First-principles data

B2 AgCd by AM05 (remark: doubtful) → mean Fermi velocity 14.45 10⁵ m/s
RbMnH3 (#221) by SevenNet-0 (machine-learned potential) → shear modulus (Hill average) 28.29 GPa, Young's modulus (Hill average) 67.78 GPa, Poisson's ratio (Hill average) 0.198, longitudinal speed of sound in a polycrystal 4.474 km/s, transverse speed of sound in a polycrystal 2.745 km/s, elastic Debye temperature 386.8 K
VHfTaSe6 (#156), biaxial ε_∥ = +1.5%, (0001) plane by optB88-vdW → density of states within about 0.2 eV of the Fermi level 0.467 states/eV per atom, spin polarisation near the Fermi level 41.07 %, largest spin moment on one atom 1.308 μB
zinc-blende indium phosphide (#216), biaxial ε_∥ = -2%, (001) plane by Vashishta (force field) → lowest optical phonon at the zone centre (negative if imaginary) 332.1 cm⁻¹
CaSrHf2O6 (Amm2) by SevenNet-l3i5 (machine-learned potential) → shear modulus (Hill average) 86.11 GPa, Young's modulus (Hill average) 216.0 GPa, Poisson's ratio (Hill average) 0.254, longitudinal speed of sound in a polycrystal 6.081 km/s, transverse speed of sound in a polycrystal 3.491 km/s, elastic Debye temperature 483.1 K
Pb3Ti2SnO9 (Pm), +2.25% biaxial strain in the (001) plane by PBEsol → hole mass (harmonic mean over directions) 0.621 m_e, energy relative to the unstrained cell 8.264 meV/atom, mean in-plane stress, positive in tension 4.624 GPa
RhTi5Al6 (#123) by MACE-MPA-0 (machine-learned potential) (remark: without LO-TO splitting) → top optical phonon 327 cm⁻¹
cementite-type Pd3P, [010] axis strained uniaxially by +1.6% by r2SCAN → longest distance from Pd to its first shell of neighbours 2.651 Å, mean transverse strain -0.540 %
silica (#141), under 4 GPa by PBEsol → calculated smallest direct gap 7.080 eV [experimental value: SiO2 (P42/mnm) at ambient pressure: optical gap = 8.75 eV (single crystal, 290 K, optical absorption threshold)]
Ti2V2Mn2FeCo (#99), [001] axis strained uniaxially by -2% by PBEsol → net moment 0.07 μB per atom
LiAgP2S6 (C2) by GLLB-SC (remark: doubtful) → hole mass (harmonic mean over directions) 1.057 m_e
Ga2TeS (Fmmm) by r2SCAN → lattice constant a 6.452 Å, lattice constant b 11.08 Å, lattice constant c 11.43 Å, density 4.862 g/cm³, mean distance to the nearest neighbour 2.616 Å, shortest distance from S to its first shell of neighbours 2.299 Å